Computed values

orthorhombic Ta2NiRh in Pmm2, superlattice with a 3 + 3 repeat by GGA-PBEsol → DOS near E_F (about ±0.4 eV) 0.958 states/eV per atom
orthorhombic TiVB2 in Amm2, superlattice with a 1 + 1 repeat by PET-OMAD-S (machine-learned potential) → G_VRH 186.4 GPa, E_VRH 435.3 GPa, Γ-point frequency of the computational cell's topmost phonon branch 762.0 cm⁻¹, isotropic Poisson ratio (VRH) 0.168, polycrystalline longitudinal sound velocity 9.455 km s⁻¹, isotropic aggregate V_S 5.974 km s⁻¹
UPS in P4/nmm by HSE → computed band gap 0.00 eV [measured: band gap = 0 eV (a metal, no gap)]
TaNbMn2Fe2 in Pmma, 2 + 2 superlattice by r²SCAN → DOS near E_F (about ±0.4 eV) 1.335 states/eV per atom
trigonal Cs6TeSe5 in P31m by GGA-PBEsol → cell volume per atom 43.4 Å³ per atom
orthorhombic Ti2CdAu in Pmm2, superlattice with a 3 + 3 repeat by r²SCAN → average distance from Cd to its 14 nearest neighbors 3.067 Å
MnCoSi in Pnma by PBEsol+DMFT → largest screened d-shell local moment in the paramagnetic phase 2.524 μ_B, largest instantaneous d-shell moment m_inst 2.947 μ_B
monoclinic CrIrCo in P21/m by r²SCAN → calculated density 14.15 g cm⁻³, average distance from each atom to its closest neighbor 2.496 Å, a-axis length 4.456 Å, unit-cell parameter b 4.082 Å, c lattice constant 4.492 Å, angle between the a and c axes of the conventional cell 119.5 deg
trigonal Hg3ZnS2Te2 in P3m1 by WC → formation energy per atom -0.23 eV atom⁻¹
orthorhombic Hf2ZnN in Cmcm by HSE → DOS near E_F (about ±0.4 eV) 0.303 states/eV per atom
tetragonal MgNd2CoCd in P4/mmm by MVS (remark: doubtful) → DOS near E_F (about ±0.4 eV) 1.729 states/eV per atom, degree of spin polarisation around E_F 65.20 %, maximum local spin moment 3.356 μ_B
orthorhombic LiMgIr4Sn4 in Pmm2, superlattice with a 1 + 1 repeat by MACE-MPA-0 (machine-learned potential) → cell volume per atom 18.7 Å³ per atom
rhombohedral NaRhSe2 in R-3m by PET-OMat-S (machine-learned potential) → G_VRH 25.67 GPa, E_VRH 66.33 GPa, c11 118.1 GPa, c12 36.05 GPa, c13 34.57 GPa, c33 59.18 GPa
wurtzite GaAs by LDA → bulk elastic modulus 76 GPa [measured: GaAs (zincblende, F-43m): bulk modulus = 74.8 GPa]
monoclinic Zn2GaAl in C2/m by r2SCAN+D4 → DOS near E_F (about ±0.4 eV) 0.289 states/eV per atom
rhombohedral NbSeSH in R3m, superlattice with a 1 + 1 repeat by HSE06+D3(BJ) → formation energy per atom -0.99 eV atom⁻¹
Ba2CuZn4Ge3 in P-4m2 by GGA-PBEsol → formation energy per atom -0.34 eV atom⁻¹
AlN by vdW-DF-cx → c33 359.4 GPa, c44 111.6 GPa, isotropic Poisson ratio (VRH) 0.248, theoretical Vickers hardness (H_v, empirical model) 18.10 GPa, polycrystalline longitudinal sound velocity 10.56 km s⁻¹, isotropic aggregate V_S 6.113 km s⁻¹ [measured: C33 = 395 GPa (wurtzite), C44 = 118 GPa (hexagonal, single crystal, 298 K), Poisson's ratio = 0.24 (ceramic, substrate material), Vickers hardness = 12 GPa (ceramic, hot-pressed), longitudinal speed of sound = 10127 m/s (wurtzite), transverse speed of sound = 6360 m/s, or 6.36 km/s]
monoclinic Mg3Cd3SeSTe4 in Cm, superlattice with a 1 + 1 repeat by HLE16 → computed band gap 2.18 eV
rhombohedral CuAgAl2O4 in R-3m, superlattice with a 1 + 1 repeat by mBJ → conduction-band effective mass 0.94 m_0
tetragonal Zn2TeSe in I-42d by HSE → calculated density 5.404 g cm⁻³, average distance from each atom to its closest neighbor 2.525 Å, a-axis length 5.920 Å, c lattice constant 11.83 Å, average distance from Te to its 4 nearest neighbors 2.646 Å
orthorhombic Pd2AlCu in Pmma, superlattice with a 2 + 2 repeat by HSE → cell volume per atom 13.8 Å³ per atom
hexagonal CaRu2Ni3 in P6/mmm by TPSS → net spin moment 0.47 μ_B/atom
cubic CoN in F-43m by PBEsol+DMFT → largest screened d-shell local moment in the paramagnetic phase 0.291 μ_B, largest instantaneous d-shell moment m_inst 1.642 μ_B, ratio of the quasiparticle effective mass to the band mass 1.463
trigonal TaNbS4 in P-3m1, superlattice with a 1 + 1 repeat by HSE06+D3(BJ) → cell volume per atom 17.8 Å³ per atom
hexagonal HfRuSi in P-6m2 by MS-B86bl → cell volume per atom 15.8 Å³ per atom
orthorhombic Au8CuAgIn2 in Pmmm, superlattice with a 1 + 1 repeat by PET-OMat-S (machine-learned potential) → formation energy per atom -0.08 eV atom⁻¹
monoclinic Cs3RbSn4Bi2Sb2 in Pm, superlattice with a 2 + 2 repeat by B1WC (remark: doubtful: the step to a band edge, which was taken from another method's bands, may not hold here) → computed band gap 0.56 eV
PbZnSeTe, sheet, two layers, turned 180°, Se over Zn by LDA (remark: doubtful) → E_vac − E_CBM 4.79 eV
monoclinic Mg3ZnSeSTe2 in Pm, superlattice with a 2 + 2 repeat by r2SCAN+D4 → cell volume per atom 27.4 Å³ per atom
orthorhombic TaTeSe3 in Ama2 by WC → DOS near E_F (about ±0.4 eV) 0.320 states/eV per atom
fluorite-type CuAl2 by GGA-PBEsol → DOS near E_F (about ±0.4 eV) 0.282 states/eV per atom